DFT results

When tetragonal Na2ZnSnSe4 (space group I-42m) (under 4 GPa pressure) is calculated with WC, the harmonic mean of the directional hole effective masses is 0.514 m_e.
We ran DFT-r2SCAN on tetragonal Gd2SbO2 (space group I4/mmm) (lattice fixed to that of Sc2SbO2) and found that its calculated band-gap energy is 0.0 eV.
When Au2Co2TeO6 (space group C2/m) is calculated with DFT-PBEsol, the magnetic moment is 0.5 μB/atom.
We ran DFT-r2SCAN on monoclinic Zr2VCo2Cu (space group C2/m) and found that its cell parameter a is 8.170 angstrom, its unit-cell edge length b is 5.084 angstrom, its c lattice constant is 5.067 angstrom, its ρ is 7.926 g/cm3 and its mean nearest-neighbour (NN) spacing is 2.550 angstrom.
We ran DFT-PBEsol on monoclinic Nb4CoPt3Al4 (space group Pm) (uniaxially strained by -0.8% along [010]) and found that its cell volume per atom is 15 Å³/atom.
We ran DFT (LDA) on ZrIr2Co (space group P4/mmm) (-3.6% biaxial strain in the (100) plane, other dimensions held) and found that its mean Fermi velocity ⟨vF⟩ is 4.255 10⁵ m/s, its strain energy per atom is 81.16 meV/atom and its average in-plane stress (σxx + σyy)/2 (tensile > 0) is -28.57 GPa.
When monoclinic C9H10N2 (space group P21) is calculated with SCAN+rVV10, the conduction-band effective mass is 1.31 m_e.
We ran DFT-PBEsol on Ag2Cu3 (space group R-3m) and found that its lowest zone-center optical phonon frequency (negative if imaginary) is 53.28 cm^-1.
We ran PET-OMat-S (machine-learned potential) on Y2CoNi4Si3 (space group P-4m2) and found that its isotropic shear modulus μ (Hill approximation) is 51.59 GPa, its polycrystalline Young's modulus (Hill) is 137.4 GPa, its C11 is 197.8 GPa, its C12 is 78.42 GPa, its C13 is 121.3 GPa and its C33 is 193.1 GPa.
When rhombohedral Ga2AsSb (space group R3m) is calculated with MACE-MPA-0 (machine-learned potential), the cell volume per atom is 27 Å³/atom.
When orthorhombic K2TeI2Br2 (space group Amm2) is calculated with DFT-PBEsol (remark: doubtful), the harmonic mean of the directional hole effective masses is 2.482 m_e.
We ran DFT-HSE06 on tetragonal LaIrFeB2 (space group I-4m2) and found that its calculated band-gap energy is 0.0 eV.
When orthorhombic Mg2AsN3 (space group Cmc21) is calculated with DFT-HSE06, the threshold energy for strong absorption (10 per micrometer) is 5.508 eV, the reflectance at 589 nm is 11.85 %, the refractive index at a wavelength of 589 nm is 2.050, the extinction coefficient at 589 nm is 0.000, the refractive index at a wavelength of 193 nm is 2.632 and the extinction coefficient at 193 nm is 0.618.
When Ti3Al7 (space group C2/m) (-2.4% biaxial strain in the (001) plane) is calculated with PET-OMAD-S (machine-learned potential), the strain energy per atom is 13.22 meV/atom and the average in-plane stress (σxx + σyy)/2 (tensile > 0) is -5.973 GPa.
When orthorhombic AuZnGa2 (space group Cmcm) is calculated with DFT-HSE06, the bulk elastic modulus is 84 GPa.
We ran DFT-r2SCAN on tetragonal HfRh6Ga (space group P4/mmm) and found that its density of states within about 0.2 eV of the Fermi energy is 0.764 states/eV per atom.
We ran DFT-HSE06 on tetragonal Y3Rh2Pt (space group P4/mmm) and found that its lowest zone-center optical phonon frequency (negative if imaginary) is 55.80 cm^-1.
When orthorhombic Mn5Ni (space group Amm2) is calculated with MEAM (force field), the cell volume per atom is 12 Å³/atom.
We ran DFT (LDA) on rhombohedral COS (space group R3m) (under 0.5 GPa pressure) and found that its calculated band-gap energy is 4.3 eV.
When orthorhombic FeCo3 (space group Pmmn) (under 2.5 GPa pressure) is calculated with SevenNet-l3i5 (machine-learned potential), the cell volume per atom is 10 Å³/atom.
When tetragonal NiCo3Ag3Cu (space group P-4m2) is calculated with DFT (LDA), the density of states within about 0.2 eV of the Fermi energy is 1.159 states/eV per atom, the spin polarization P close to the Fermi level is -72.51 % and the largest single-site spin moment (m_max) is 1.641 μB.
When orthorhombic Cl (space group Cmce) (under 3 GPa pressure) is calculated with vdW-DF-cx (remark: without LO-TO splitting), the ω_max(Γ) is 431 cm^-1. In the lab, Cl (Cmce) at ambient pressure shows a highest zone-centre phonon of 540 cm⁻¹ (15 K, Raman spectroscopy).
We ran rev-vdW-DF2 on tetragonal La2Mn3ZnSi4 (space group P-4m2) (ferromagnetic order) and found that its magnetic moment is 0.6 μB/atom.
We ran r2SCAN+D3(BJ) on Ni2In-type CaH2 (relaxed from P63/mmc) and found that its cell volume per atom is 11 Å³/atom. Experiment gives CaH2 (Pnma) a volume of 11.98 Å³/atom (diffraction).
When tetragonal Mg2Hg2ZnTe5 (space group I-4m2) (+2% isotropic strain within the (001) plane) is calculated with vdW-DF-C09, the conduction-band effective mass is 0.07 m_e.
We ran HSE06+D3(BJ) on trigonal TaTiSe4 (space group P-3m1) and found that its density of states within about 0.2 eV of the Fermi energy is 0.315 states/eV per atom.
We ran DFT-r2SCAN on tetragonal CaC2 (space group P42/mnm) and found that its cell parameter a is 4.409 angstrom, its c lattice constant is 5.338 angstrom, its ρ is 2.052 g/cm3 and its mean nearest-neighbour (NN) spacing is 1.664 angstrom. Experiment gives CaC2 (I4/mmm) a density of 2.2 g/cm³ (298 K).
We ran DFT-HSE06 on orthorhombic Sn6TeSe (space group Pmm2) (remark: doubtful) and found that its density of states within about 0.4 eV of the Fermi energy is 0.377 states/eV per atom.
We ran rev-vdW-DF2 on triclinic SnC2N2S2 (space group P-1) and found that its cell volume per atom is 19 Å³/atom. Measurements on SnC2N2S2 (P-1) find a volume of 19.85 Å³/atom (diffraction).
When monoclinic RhCoRu2Ni2 (space group Cm) is calculated with DFT-HSE06 (remark: doubtful: the run may have ended in a false, metastable or unconverged electronic or spin state), the magnetic moment is 1.1 μB/atom.
We ran DFT-PBEsol on triclinic Fe3As2O8 (space group P-1) (remark: doubtful: two programs disagree under PBEsol) and found that its density of states within about 0.4 eV of the Fermi energy is 0.522 states/eV per atom.
When tetragonal UIrGa5 (space group P4/mmm) is calculated with DFT-PBEsol, the cell volume per atom is 18 Å³/atom. As measured, it has a volume of 17.96 Å³/atom (diffraction).